Simulation summary

Q: What does LDA give for MnPS3 (manganese phosphorus trisulfide) (C2/m) (+0.75% [010] uniaxial strain)?
A: The largest atomic spin magnetic moment is 4.334 μB.
Experimentally, unstrained MnPS3 (C2/m) has an ordered moment of 4.43 μB (for Mn, by neutron diffraction).

Task: estimate the PBE result for C2Co3Cr6V3 (Imm2).
Answer: largest atomic spin magnetic moment 0.010 μB

Q: What does LDA (VWN) give for CdMnTe2 (Pm)?
A: The largest atomic spin magnetic moment is 4.112 μB.

Task: estimate the r2SCAN result for KBi5V4O18 (Cm).
Answer: largest atomic spin magnetic moment 0.000 μB

Task: estimate the r2SCAN result for MnSO4 (manganese(II) sulfate) (Cmcm) (in the ferromagnetic phase).
Answer: largest atomic spin magnetic moment 4.599 μB
In experiments on MnSO4 (Cmcm), the ordered moment is 4.8 μB (for Mn, 4.2 K, neutron powder diffraction).

Q: What does r2SCAN give for B6Ni20Sn3 (Fm-3m)?
A: The largest atomic spin magnetic moment is 0.054 μB.

Q: What does r2SCAN give for rhombohedral bismuth ferrite (at 6 gigapascals)?
A: The largest atomic spin magnetic moment is 3.950 μB.
In the lab, BiFeO3 (perovskite, R3c) at ambient pressure shows an ordered moment of 3.7 μB (for Fe, neutron diffraction).

Task: estimate the r2SCAN result for CaCrO5Si (C2/c).
Answer: largest atomic spin magnetic moment 2.180 μB